Task: estimate the DFT-PBEsol result for InGaO3 (space group R32, no. 155).
Answer: theoretical energy gap 1.6 eV
As measured, InGaO3 (β-Ga2O3 type, C2/m) has a band gap of 3.3 eV (approximate).

Q: What does GW (G₀W₀@LDA) give for CdI2-type hafnium diselenide?
A: The theoretical energy gap is 0.7 eV.
In the lab, it shows a band gap of 1.13 eV (1T octahedral layered).

Task: estimate the PBE0@PBE result for an ultrathin sheet of GST124.
Answer: theoretical energy gap 1.6 eV

Task: estimate the WC result for zinc silicon nitride (space group P3m1, no. 156) (-1% uniaxial strain parallel to [0001]).
Answer: theoretical energy gap 0.7 eV

Task: estimate the TPSS result for rhombohedral BTO (space group R3m, no. 160).
Answer: theoretical energy gap 2.8 eV
In the lab, BaTiO3 (tetragonal, P4mm) shows a band gap of 3.2 eV (approximate).

Q: What does PBE+D3(BJ) give for Al3GaAs4 (space group P-43m, no. 215) (-0.75% biaxial strain parallel to (111))?
A: The theoretical energy gap is 1.1 eV.
In experiments on unstrained Ga0.25Al0.75As (alloy, F-43m), the band gap is 2.0 eV (300 K, indirect, Schottky barrier photoresponse).

Q: What does DFT (r2SCAN) give for rosiaite-type calcium metaantimonate ((10-10) biaxial strain, ε∥ = +2.4%, ε⊥ = 0)?
A: The theoretical energy gap is 3.2 eV.
As measured, unstrained CaSb2O6 (layered structure, P-31m) has a band gap of 3.6 eV.

Task: estimate the r2SCAN+rVV10 result for HfPtSe4 (space group P-3m1, no. 164).
Answer: theoretical energy gap 0.0 eV